Calculated properties

AuBe5-type ZrNi5 [F-43m] by r2SCAN meta-GGA -> net spin moment 0.26 Bohr magnetons per atom
DyCoSi3 [I4mm] by r2SCAN meta-GGA -> bulk modulus B0 134 GPa
NO2V6 [P-31m] by r2SCAN meta-GGA -> ρ_calc 6.18 g/cm³, cohesive energy per atom 5.57 eV per atom, electronic density of states at the Fermi level N(EF) 0.747 per eV per atom
CrB-type NbB [Cmcm], (130) surface by DFT (PBE) -> surface energy 3.32 J/m^2
CeNbSi [P4/nmm] by r2SCAN meta-GGA -> ρ_calc 6.46 g/cm³, energy relative to competing phases 25 meV per atom, cohesive energy per atom 5.62 eV per atom, electronic density of states at the Fermi level N(EF) 0.94 per eV per atom
O5PbSi2(010) [Pmn21] by r²SCAN+rVV10 -> IP 6.33 eV
Al2Ca3O12Si3 garnet, gap: HSE06, wavelength: 589, thickness: 500 by r²SCAN+rVV10 with independent particles and HSE06's gap -> variation of the optical absorption onset with polarisation 0.00 eV, absorption coefficient at 589 nm 0.00 per μm, IPA optical dielectric constant 2.93, Vd 80.4
PtSSi [P213] by r2SCAN meta-GGA -> net spin moment 0.00 Bohr magnetons per atom
AlLa2Ru2(110) [C2/c] by r2SCAN meta-GGA -> surface energy 1.05 J/m^2
hcp Pb(10-10) [P63/mmc] by DFT (PBE) -> electron work function 3.75 eV; vs observed: Pb (Fm-3m): work function = 4 eV (value at 0 K)
O7P2Zn2 [P21/c] by r2SCAN meta-GGA -> calculated E_gap 4.69 eV
LaAg2 [Imma], (010) surface by r²SCAN+rVV10 -> surface energy 1.12 J/m^2
zircon-type BO4Ta by DD-r²SCANH with spin-orbit coupling -> calculated E_gap 5.96 eV
Bi3LuO6 [R-3] by HSE06 hybrid DFT -> calculated E_gap 3.45 eV
Si: silicon with 1 B and 3 O added, and 1 Si removed, in charge state −1, structure d5ddd0 by our DFT code (PBEsol) -> E − E_start -0.18 eV
B4Cr3V [Cm] by r2SCAN meta-GGA -> volume 8.4 Å3/atom
ZnTe, doped with 10^19.5 cm⁻³ Li, grown at 1000 °C with anion share 0.8 and 10^0 bar of hydrogen, annealed at 450 °C by VASP (PBEsol) -> solid solubility as log10(atoms/cm³) 21.10, solute supersaturation Δμ -0.464 eV
CrB-type PtZr by r2SCAN meta-GGA -> volume 19.1 Å3/atom; vs observed: PtZr (Pm-3m): volume = 18.13 Å³/atom (diffraction)
CsLiO4W [I-4] by r2SCAN meta-GGA -> strongest IR peak position 848 cm^-1, IIR of the most intense line 1495 km/mol per formula unit, total IR intensity per unit volume 22.11 km/mol per Å³, relative contribution of the strongest band to the total infrared intensity 47 %, ω_max(Γ) without LO-TO splitting 969 cm^-1
L12 LaPd3 by r2SCAN meta-GGA -> enthalpy of formation -0.82 eV per atom
BaO5Ra2Ti [C2/m] by r2SCAN meta-GGA -> volume 17.6 Å3/atom
AcN7P2Si2 [Pmn21] by r2SCAN meta-GGA -> volume 11.9 Å3/atom
BiCuO8W2 [C2/c], Nb_W defect by r2SCAN meta-GGA -> acceptor-related photoluminescence bandwidth (room temperature) 0.51 eV, Huang-Rhys factor of the defect 13.0
BaBeO4Si [P63] by r2SCAN meta-GGA -> net spin moment 0.00 Bohr magnetons per atom
GaInAs2 strained by +0.5% and capped with AlGa3As2Sb2, cation layer first by VASP (PBE) (remark: positive if it keeps its carrier in the second material) -> valence band offset (VBO) -0.208 eV, offset between the conduction band minima 0.427 eV
10-µm-thick diamond-cubic carbon drift layer doped at 2×10¹⁵ cm⁻³ by VASP (mBJ) -> breakdown voltage 2320 V, drift velocity of electrons at the breakdown electric field 1.78 10⁷ cm/s, impact ionisation threshold for holes 7.11 eV
CaCu2Si2Th [P-3m1] by r2SCAN meta-GGA -> volume 20.0 Å3/atom
CaMg2N2 [P-3m1] by the study of doping limits (r²SCAN, against HSE06's band edges) -> p-type Fermi level limit above Ev 0.17 eV, EC − EF at the n-type doping limit 0.28 eV
LiNi2P2 [I4/mmm] by DFT (PBE) -> enthalpy of formation -0.62 eV per atom
TiC on 2.5 nm HfO2 and 0.7 nm SiO2, oxygen plane with 3 N, contact plane with 2 Al and 2 Ga by DFT (PBE) -> work per unit area to separate the interface into two free surfaces 5.35 J/m^2
Ir3ZnB2 [I-4m2] by r2SCAN meta-GGA -> volume 11.8 Å3/atom
AsNThZn [P4/nmm] by HSE06+D3 -> calculated smallest direct gap 0.88 eV, ρ_calc 8.96 g/cm³, energy relative to competing phases -179 meV per atom